First-principles data

compound & space group & method & average volume per atom [A^3/atom] & experiment \\
\hline
barium calcium manganese telluride (BaCaMnTe3) & Pnma & r2SCAN+rVV10 & 33 & - \\
cesium copper beryllium fluoride (CsCuBe2F8) & R-3 & r2SCAN & 14 & - \\
lead platinum oxide (Pb2PtO4) & Pbam & r2SCAN & 17 & volume = 16.30 Å³/atom (diffraction) \\
intermetallic ScHf2TaCo8 & R3m & r2SCAN & 13 & - \\
C9H3Cl3O3 & P212121 & r2SCAN+rVV10 & 14 & - \\
intermetallic Ti2FeCu & P4/mmm & r2SCAN & 14 & - \\
intermetallic Ni2Ga & C2/m & r2SCAN & 11 & - \\
RuAg3I2Cl6 & C2/m & r2SCAN+rVV10 & 25 & - \\